compound & symmetry & system & method & remark & result & experimental value \\
\hline
Au$_2$SnSb & P$\bar{6}$m2 & - & PET-OMat-S (machine-learned potential) & without LO-TO splitting & highest-frequency Γ mode without LO–TO splitting 148 cm⁻¹ & - \\
ordered Ga$_{0.75}$Al$_{0.25}$P$_{0.25}$Sb$_{0.75}$ & R3m & biaxially strained by +0.5% in the (0001) plane & PBEsol & - & mean density of states in a window of roughly ±0.2 eV centred on E$_F$ 0.047 states/eV per atom; energy relative to the unstrained structure 0.457 meV per atom; ⟨σ$_∥$⟩ (tension positive) 0.601 GPa & - \\
SnO$_2$ & Fd$\bar{3}$m & uniaxial strain ε = -3.6% along [110] & HSE06 & - & volume per atom 14.5 Å³/atom & unstrained SnO2 (P42/mnm): volume = 11.92 Å³/atom (diffraction) \\
Sr2PtH4 & I4/mmm & - & SevenNet-l3i5+D3(BJ) (machine-learned potential) & - & bulk modulus 42 GPa & - \\
ordered Hf$_{0.6}$Ti$_{0.4}$O$_2$ & R$\bar{3}$m & - & r2SCAN & - & lattice parameter a 3.515 Å; cell parameter along the c axis 42.42 Å; crystallographic density D$_x$ 8.684 g/cm³; mean nearest-neighbor separation 2.105 Å & - \\
MoO3 & Cmcm & -1% uniaxial strain along [100] & HSE06 & - & calculated lowest direct bandgap 1.955 eV & MoO3 (orthorhombic alpha-MoO3, Pnma): smallest direct gap = 3.2 eV (nanostructure, diffuse reflectance spectroscopy) \\
Cd$_2$Y$_4$Au$_4$ZnAgIn$_6$ & Imm2 & - & HSE06 & - & mean density of states in a window of roughly ±0.4 eV centred on E$_F$ 0.254 states/eV per atom & - \\
InAl2N2As & P3m1 & on the lattice of GaAl2N2As & r2SCAN & doubtful & spectral reflectance at 589 nm 43.05 %; RI at 589 nm 1.647 & - \\
Pd$_5$PtSn$_8$ & P2/m & applied [001]–[010] shear of +1.2% & r2SCAN & - & mean density of states in a window of roughly ±0.4 eV centred on E$_F$ 0.339 states/eV per atom; energy relative to the unstrained structure 0.392 meV per atom; σ$_{shear}$ 0.494 GPa & - \\
KIn$_6$ & Pm$\bar{3}$m & - & LDA & - & mean density of states in a window of roughly ±0.2 eV centred on E$_F$ 0.426 states/eV per atom; second-order elastic constant C$_{11}$ 53.45 GPa; second-order elastic constant C$_{12}$ 7.56 GPa; second-order elastic constant C$_{44}$ -2.57 GPa & - \\
CuAgCdGeSe$_2$Te$_2$ & P1 & uniaxial strain ε = -1% along [010] & r2SCAN & - & volume per atom 27.3 Å³/atom & - \\
RhC$_6$N$_6$H$_3$ & P$\bar{3}$1m & biaxially strained by +2.4% in the (0001) plane & HSE06 & - & relative change in the (0001) interplanar spacing -2.885 % & - \\
CH3PbNO & No. 62 & - & r2SCAN+D3(BJ) & - & electron effective mass 0.89 m0 & - \\
LaV$_2$Si$_2$C & P4/mmm & - & r2SCAN & - & lattice parameter a 4.075 Å; cell parameter along the c axis 5.582 Å; crystallographic density D$_x$ 5.534 g/cm³; mean nearest-neighbor separation 2.327 Å; shortest La–X distance (X in the first shell) 2.791 Å; maximum first-shell bond length around lanthanum 3.456 Å & - \\
MgZrZn & P4/nmm & on the lattice of MgZrAg & r2SCAN & - & mean density of states in a window of roughly ±0.2 eV centred on E$_F$ 0.628 states/eV per atom; G$_{Hill}$ 33.90 GPa; modulus of elasticity (Hill average) 84.33 GPa; second-order elastic constant C$_{11}$ 85.58 GPa; second-order elastic constant C$_{12}$ 25.05 GPa; second-order elastic constant C$_{13}$ 49.23 GPa & - \\
Au3Ni4 & C2/m & no spin & LDA (VWN) & - & mean density of states in a window of roughly ±0.4 eV centred on E$_F$ 1.953 states/eV per atom & - \\
Y$_2$Cr$_2$C$_3$ & C2/m & biaxially strained by +1% in the (001) plane & PBEsol & - & mean density of states in a window of roughly ±0.2 eV centred on E$_F$ 0.664 states/eV per atom; energy relative to the unstrained structure 2.284 meV per atom; ⟨σ$_∥$⟩ (tension positive) 2.691 GPa & - \\
Sr2Cu2O5 & Pbam & +1.2% uniaxial strain along [100] & r2SCAN & - & volume per atom 12.3 Å³/atom & - \\
Pd$_2$As & Cmc2$_1$ & biaxially strained by -3.6% in the (001) plane & LDA & - & calculated bandgap 0.00 eV & unstrained Pd2As (Fe2P type (C22), P-62m): band gap = 0 eV (a metal, no gap) \\
Hf8Ru3Au & P4/mmm & - & PET-OMat-S (machine-learned potential) & - & G$_{Hill}$ 63.30 GPa; modulus of elasticity (Hill average) 165.7 GPa; second-order elastic constant C$_{11}$ 266.4 GPa; second-order elastic constant C$_{12}$ 79.90 GPa; second-order elastic constant C$_{13}$ 102.7 GPa; second-order elastic constant C$_{33}$ 199.7 GPa & - \\
SnS & - & 2D sheet & r2SCAN & doubtful: it relaxed to a cell whose proportions differ from the given one's by over 8% & electron affinity (EA) 3.11 eV & - \\
BaPtIrGe$_2$ & I$\bar{4}$m2 & - & HSE06 & doubtful: it includes the strain energy of another functional's geometry & E$_f$ -0.75 eV per atom & - \\
Ni6Cu5Al & Immm & -1% uniaxial strain along [010] & PBEsol & - & mean density of states in a window of roughly ±0.4 eV centred on E$_F$ 1.097 states/eV per atom; energy relative to the unstrained structure 0.258 meV per atom; uniaxial stress (+ tensile, − compressive) -0.691 GPa & - \\
GaAl$_2$P$_3$ & P3m1 & uniaxial strain ε = -1.6% along [0001] & PBEsol & - & volume per atom 20.2 Å³/atom & - \\